First-principles data

BaAlGaTe4 (P-42m) by r2SCAN → volume 35.9 Å³/atom
NiAs-type BaO (P63/mmc), ε_biax = +1% in the (10-10) plane by r2SCAN → volume 20.8 Å³/atom
orthorhombic HfTiB2 (Amm2) by rev-vdW-DF2 → volume 11.7 Å³/atom
3R-CuLaO2 by PBEsol+D3(BJ) → volume 17.4 Å³/atom; vs experimental value: volume = 18.10 Å³/atom (diffraction)